Calculations on PbCdSnTe₃ (lead cadmium tin telluride) in Imm2 with DFT-PBEsol yield a ΔEf of -0.30 eV/atom.

With DFT (r2SCAN), we obtain for Ta₂ZrTiSi₄ (tantalum zirconium titanium silicide) in Pm a ΔEf of -0.65 eV/atom.

With DFT (r2SCAN), we obtain for ordered Sn₀.₃₇₅Ge₀.₆₂₅Se in Cm (Cm order with 25% unlike pairs) (remark: doubtful: it includes the strain energy of another functional's geometry) a ΔEf of -0.28 eV/atom.

With vdW-DF3-opt1, we obtain for MgRuIn intermetallic in Amm2 a ΔEf of -0.05 eV/atom.

Calculations on Ba₂SrZr₂HfO₉ in P3̄m1 with DFT-PBEsol yield a ΔEf of -3.44 eV/atom.

With r2SCAN+rVV10, we obtain for K5CuO2Te in P4/mmm (remark: doubtful: it includes the strain energy of another functional's geometry) a ΔEf of -1.25 eV/atom.

Calculations on C₂H₆O₆ in P2₁/c with SevenNet-0 (machine-learned potential) (remark: doubtful: it includes the strain energy of another functional's geometry) yield a ΔEf of -1.09 eV/atom. As measured, C2H6O6 (P21/c) has a formation enthalpy of -1.056 eV/atom (298 K, combustion calorimetry).

With DFT-PBEsol, we obtain for Ti₃Nb₂C₄ (titanium niobium carbide) in C2/m a ΔEf of -0.83 eV/atom.

With PET-OMat-S (machine-learned potential), we obtain for Au₇Ge (gold germanide) in Fm3̄m a ΔEf of 0.04 eV/atom.

Calculations on MnSi₂ (manganese disilicide) in P4/mmm with DFT (LDA) (remark: doubtful: it includes the strain energy of another functional's geometry) yield a ΔEf of -0.18 eV/atom.

Calculations on Ca₃SeO₆ in R3̄ with DFT (LDA) yield a ΔEf of -2.61 eV/atom.

With DFT (LDA), we obtain for HfSn3S6Se2 in P3m1 (remark: doubtful: it includes the strain energy of another functional's geometry) a ΔEf of -0.75 eV/atom.

With DFT (r2SCAN), we obtain for Pd5InSb in P4/mmm a ΔEf of -0.51 eV/atom.

Calculations on BaCuO₂ (barium cuprate) in Cmmm with N12 yield a ΔEf of -1.50 eV/atom.

With BEEF-vdW, we obtain for CaLiGe (calcium lithium germanide) in P6₃/mmc a ΔEf of -0.45 eV/atom.

With r2SCAN+rVV10, we obtain for TiPdS2 in P-6m2 a ΔEf of -1.09 eV/atom.

With MS2, we obtain for ordered W₀.₅Mo₀.₅Ru in P4/mmm a ΔEf of 0.06 eV/atom.

Calculations on ordered Zr₀.₅Ti₀.₅S₃ in P1̄ with DFT (r2SCAN) (remark: doubtful: it includes the strain energy of another functional's geometry) yield a ΔEf of -1.30 eV/atom.

Calculations on ordered InAs₀.₅Sb₀.₅ in Aem2 with BEEF-vdW (remark: doubtful: it includes the strain energy of another functional's geometry) yield a ΔEf of -0.14 eV/atom.

With DFT-PBEsol, we obtain for La₂Ga₂ZnCd intermetallic in P3̄m1 a ΔEf of -0.50 eV/atom.

With DFT (LDA), we obtain for Sc₂FeAl₄Si₂ (scandium iron aluminum silicide) in I4/mmm a ΔEf of -0.56 eV/atom.

With DFT (r2SCAN), we obtain for ordered W₀.₅Mo₀.₅Co₃ in P6̄m2 a ΔEf of 0.09 eV/atom.

With SevenNet-0+D3(BJ) (machine-learned potential), we obtain for CClN in I4mm a ΔEf of 0.26 eV/atom.

With hybrid DFT (HSE06), we obtain for Sb₂CuTe₄ in P3m1 (remark: doubtful: it includes the strain energy of another functional's geometry) a ΔEf of 0.05 eV/atom.

With DFT (r2SCAN), we obtain for Ga₂ScAl₃N₄P₂ in Cm a ΔEf of -0.84 eV/atom.

Calculations on InAl₃AsSb₃ in P3m1 with hybrid DFT (HSE06) (remark: doubtful: it includes the strain energy of another functional's geometry) yield a ΔEf of -0.31 eV/atom.

Calculations on Sr₂Pd₄As₃Sb in P4̄m2 with hybrid DFT (HSE06) (remark: doubtful: it includes the strain energy of another functional's geometry) yield a ΔEf of -0.88 eV/atom.

With TM, we obtain for YRuO₃ (yttrium ruthenium oxide) in Pnma a ΔEf of -2.30 eV/atom.

Calculations on SrZnBiSb (strontium zinc bismuth antimonide) in I4/mmm with PET-OMat-S (machine-learned potential) yield a ΔEf of -0.51 eV/atom.

Calculations on Pb5Se6 in R-3m with vdW-DF2 yield a ΔEf of -0.50 eV/atom.

Calculations on IrCo₂PtSi₄ (iridium cobalt platinum silicide) in Pmmm with revTPSS (remark: doubtful: it includes the strain energy of another functional's geometry) yield a ΔEf of -0.40 eV/atom.

Calculations on RhPt₅Ni₄ intermetallic in P4/mmm with hybrid DFT (HSE06) yield a ΔEf of -0.31 eV/atom.